Computed values

ScNi (Pm-3m), +1.5% biaxial strain in the (001) plane; DFT (PBEsol) (remark: without LO-TO splitting); highest zone-center phonon frequency 196 cm⁻¹
Fe2MnSi (R-3m), -3% biaxial strain in the (11-20) plane, other dimensions held; CHGNet 0.3.0 (machine-learned potential); energy relative to the unstrained cell 28.34 meV/atom; mean in-plane stress, positive in tension -14.54 GPa
GeSi3C3Sn (P3m1), +2.4% biaxial strain in the (11-20) plane; DFT (PBE); volume 14.8 Å³ per atom
tin monoselenide (P4/nmm); DFT-LDA; volume 25.4 Å³ per atom [expt.: SnSe (Fm-3m): volume 27.27 Å³/atom (diffraction)]
Al2CoTa (Fmmm), +0.8% uniaxial strain along [010]; DFT (PBEsol); lattice constant a 5.344 Å; lattice constant b 5.411 Å; lattice constant c 7.967 Å; density 8.472 g/cm³; mean distance to the nearest neighbour 2.672 Å; shortest distance from Al to its first shell of neighbours 2.672 Å
ZnMg2O3 (P-3m1), -3.6% uniaxial strain along [0001]; RPBE+D4 (remark: without LO-TO splitting); highest zone-center phonon frequency 621 cm⁻¹
GeSi3C4 (R3m); DFT (PBEsol); density of states within about 0.2 eV of the Fermi level 0.096 states/eV per atom
ordered LiTa0.5Nb0.5O3 (Pmm2), +2.4% shear strain between [010] and [001]; LAK; computed smallest direct gap 2.679 eV